DFT results

At the r²SCAN+D3(BJ) level, LiSeO3F [C2/m] (remark: without LO-TO splitting) shows a highest-frequency Γ mode without LO–TO splitting of 1012 1/cm.
According to HSE06, ScZrGe2As2 [P4mm] (remark: without LO-TO splitting) has a highest-frequency Γ mode without LO–TO splitting of 244 1/cm.
At the r2SCAN level, AlGa2PO7 [Cm] (remark: without LO-TO splitting) shows a highest-frequency Γ mode without LO–TO splitting of 1164 1/cm.
At the r²SCAN+D3(BJ) level, ZrTeS4 [No. 10] (remark: without LO-TO splitting) shows a highest-frequency Γ mode without LO–TO splitting of 318 1/cm.
According to PBEsol, LiCaZnF6 [No. 149] (remark: without LO-TO splitting) has a highest-frequency Γ mode without LO–TO splitting of 453 1/cm.
According to HSE06+D3(BJ), GaBiSe [No. 11] (remark: without LO-TO splitting) has a highest-frequency Γ mode without LO–TO splitting of 267 1/cm.
At the HSE06 level, BaAs2 [No. 15] (remark: without LO-TO splitting) shows a highest-frequency Γ mode without LO–TO splitting of 143 1/cm.
At the r2SCAN level, Sr2Zn2OSe2F2 [No. 139] (in the Ba2Zn2OSe2F2 lattice) (remark: without LO-TO splitting) shows a highest-frequency Γ mode without LO–TO splitting of 329 1/cm.
At the PBEsol level, MgHgZnSe3 [No. 156] ((11-20) biaxial strain, ε = -3%) (remark: without LO-TO splitting) shows a highest-frequency Γ mode without LO–TO splitting of 301 1/cm.
At the PET-OMat-S (machine-learned potential) level, Mg2AgInSe4 [No. 121] (remark: without LO-TO splitting) shows a highest-frequency Γ mode without LO–TO splitting of 265 1/cm.
According to PBEsol, Zr2MoAu [No. 225] ((001) biaxial strain, ε = +2%) (remark: without LO-TO splitting) has a highest-frequency Γ mode without LO–TO splitting of 202 1/cm.
At the MACE-MPA-0 (machine-learned potential) level, NiGaP [No. 216] (remark: without LO-TO splitting) shows a highest-frequency Γ mode without LO–TO splitting of 203 1/cm.
According to r2SCAN, SnC [No. 136] (uniaxial [001] strain of +0.5%) (remark: without LO-TO splitting) has a highest-frequency Γ mode without LO–TO splitting of 691 1/cm.
According to r2SCAN, Ba3Mg2As4 [No. 12] (at 6 gigapascals) (remark: without LO-TO splitting) has a highest-frequency Γ mode without LO–TO splitting of 302 1/cm.
At the PBEsol level, CaF2 [Fm-3m] (+2.25% shear strain between [110] and [001]) (remark: without LO-TO splitting) shows a highest-frequency Γ mode without LO–TO splitting of 321 1/cm. Experimentally, unstrained CaF2 (fluorite, Fm-3m) has a highest zone-centre phonon of 323 cm⁻¹ (single crystal, 300 K, Raman spectroscopy).
According to r2SCAN, CdHgTeSe [No. 8] (remark: without LO-TO splitting) has a highest-frequency Γ mode without LO–TO splitting of 175 1/cm.